Computed values

* Y5Ga2N7 (space group R3m, rhombohedral): PET-OMat-S (machine-learned potential) wavenumber of the lowest-lying optical phonon at the Brillouin zone centre (negative if imaginary) 34.11 1/cm
* Ge-III: DFT-PBE mean atomic volume 21.6 Å^3/atom [expt.: volume 20.45 Å³/atom (diffraction)]
* HgMg3S3Te (space group Cm, monoclinic): DFT-PBEsol calculated density 4.062 g/cc, average nearest-neighbor distance ⟨d_NN⟩ 2.512 angstrom, a 15.28 angstrom, length of lattice vector b 4.210 angstrom, c 7.140 angstrom, β (conventional cell) 117.7 °
* CaY2CrO6 (space group R-3, rhombohedral): MACE-MPA-0 (machine-learned potential) C44 18.07 GPa, Poisson's ratio ν_H in the Hill approximation 0.346, polycrystalline P-wave velocity 5.786 km s⁻¹, polycrystalline shear wave velocity 2.805 km s⁻¹, θ_D from elastic constants 398.6 K
* cubic CsPbCl3 (space group Pm-3m): LDA (VWN) m_e* 0.25 mₑ
* RuCoP3 (space group P-4c2, tetragonal): DFT-PBE highest spin magnetic moment among all atomic sites 0.000 μ_B
* MgCdW2O8 (space group P2, monoclinic), +3.6% strain applied along the [001] axis: DFT (r2SCAN) mean atomic volume 12.0 Å^3/atom
* trigonal Mg3Sb2: DFT-PBEsol calculated density 4.101 g/cc, average nearest-neighbor distance ⟨d_NN⟩ 2.868 angstrom, a 4.543 angstrom, c 7.168 angstrom, mean bond length between the Sb site and its 7 nearest neighbours 2.944 angstrom [expt.: density 4.088 g/cm³ (298 K), a = 4.568, c = 7.229 Å (α)]